First-principles data

We ran PBEsol on an InSb2Se(110) slab [P4/mmm] and found that its work function is 4.3 eV.
We ran r2SCAN+rVV10 on DyAgSb2 [P4/nmm] and found that its volume is 24 Å³ per atom. Experiment gives DyAgSb2 (P4/nmm) a volume of 23.78 Å³/atom (diffraction).